DFT results

[vdW-DF-C09] iridium (space group #63): average volume per atom = 14.3 Å³ per atom [expt.: Ir (Fm-3m): volume = 14.15 Å³/atom (diffraction)]
[PBEsol] Co5Ga (space group Cmmm): magnetic moment per atom = 1.13 μB/atom
[PET-OMAD-S (machine-learned potential)] LaAgPt2In2 (space group Cccm): wavenumber of the lowest-lying optical phonon at the Brillouin zone centre (negative if imaginary) = -67.26 cm-1
[optB88-vdW] V4Nb2N3 (space group #5) (remark: doubtful: it includes the strain energy of another functional's geometry): enthalpy of mixing ΔH_mix from the P-31m end members Nb2N and V2N = 58.78 meV per atom
[LDA] SnAl2S (space group #122): elastic stiffness coefficient c33 = 87.69 GPa, elastic stiffness coefficient c44 = 37.34 GPa, Poisson's ratio (Hill) = 0.289, longitudinal sound velocity vl (polycrystalline) = 5.191 km s⁻¹, polycrystalline transverse sound velocity = 2.826 km s⁻¹, θD from elastic constants = 326.4 K
[PBEsol+SOC] Sn4Cr (space group #229): magnetic moment per atom = 0.56 μB/atom
[r2SCAN] SnSrF6 (space group #166) (remark: doubtful): hole effective mass (harmonic mean over directions) = 2.720 m_0
[r2SCAN] Cu2ZnSnSe4 (space group P-42m): formation energy per atom = -0.47 eV per atom [expt.: Cu2ZnSnSe4 (I-4): formation enthalpy = -0.5079 eV/atom (calorimetry of direct synthesis from the elements)]
[PBEsol] Ag2PbS3 (space group Cmc21): wavenumber of the lowest-lying optical phonon at the Brillouin zone centre (negative if imaginary) = 23.90 cm-1
[r2SCAN] CaFe2O4-type strontium yttrium oxide: formation energy per atom = -3.64 eV per atom
[MS0] GaAl2InN2Sb2 (space group #6): near-Fermi-level density of states (DOS, window half-width ≈ 0.2 eV) = 0.155 states/eV per atom
[PET-OMAD-S+D3(BJ) (machine-learned potential)] Ga4InP3Sb2 (space group #160), under biaxial strain of -1.5% in the (0001) plane: average volume per atom = 23.1 Å³ per atom
[B3LYP] kesterite SnZnAg2Te4: calculated electronic band gap = 1.00 eV
[PET-OMat-S (machine-learned potential)] Zn2Ir4TiHf (space group #123): elastic stiffness coefficient c44 = 120.1 GPa, Poisson's ratio (Hill) = 0.315, longitudinal sound velocity vl (polycrystalline) = 4.607 km s⁻¹, polycrystalline transverse sound velocity = 2.393 km s⁻¹, θD from elastic constants = 322.8 K
[PET-MAD-S 1.6 (machine-learned potential)] KNa2Sb (space group Fm-3m): average κL at 300 K = 1.464 W/(m K), mean κ_lat of the monoisotopic crystal at T = 300 K = 1.466 W/(m K)
[PET-MAD-S 1.6 (machine-learned potential)] SrNa2SbF (space group #123): formation energy per atom = -1.81 eV per atom
[AM05] V2MoN (space group #129) (remark: doubtful: it includes the strain energy of another functional's geometry): formation energy per atom = -0.48 eV per atom
[LDA] Pb2K2O3 (space group #199): average volume per atom = 19.8 Å³ per atom [expt.: volume = 21.31 Å³/atom (diffraction)]
[PBEsol] AuAsO4 (space group #82): elastic stiffness coefficient c33 = 54.51 GPa, elastic stiffness coefficient c44 = 27.10 GPa, Poisson's ratio (Hill) = 0.241, longitudinal sound velocity vl (polycrystalline) = 3.722 km s⁻¹, polycrystalline transverse sound velocity = 2.174 km s⁻¹, θD from elastic constants = 300.1 K
[LDA] BaCaBiBr (space group R-3m) (remark: doubtful): me* = 0.22 m_0
[HISS] L12 SnNi3 (space group #221), ε_[001] = +1.6%, uniaxial: near-Fermi-level density of states (DOS, window half-width ≈ 0.2 eV) = 0.295 states/eV per atom, Fermi velocity averaged over the Fermi surface = 3.298 10⁵ m/s, E_strain = 1.541 meV per atom, tension-positive uniaxial stress = 2.718 GPa
[HSE12] AlIr2Sr2Si (space group #99), under biaxial strain of -3% in the (001) plane: wavenumber of the lowest-lying optical phonon at the Brillouin zone centre (negative if imaginary) = 96.03 cm-1
[PBEsol] BiCo4In4Sb3 (space group #215): average volume per atom = 19.5 Å³ per atom
[HISS] CoPdNi2 (space group P4/mmm) (remark: doubtful: it relaxed to a cell whose proportions differ from the given one's by over 8%): elastic stiffness coefficient c13 = 76.11 GPa, elastic stiffness coefficient c33 = 194.9 GPa, elastic stiffness coefficient c44 = 41.58 GPa, maximum site-projected spin moment = 2.598 μB, Poisson's ratio (Hill) = 0.340, longitudinal sound velocity vl (polycrystalline) = 4.622 km s⁻¹